DFT results

AlRu$_{2}$Lu$_{3}$ [P4/mmm, tetragonal] was studied in r²SCAN, where its average volume per atom equals 19.5 Å3/atom.
tetragonal NbYO$_{4}$ was studied in GGA-PBEsol, where its average volume per atom equals 12.1 Å3/atom. Experimentally, NbYO4 (C2/c) has a volume of 12.36 Å³/atom (diffraction).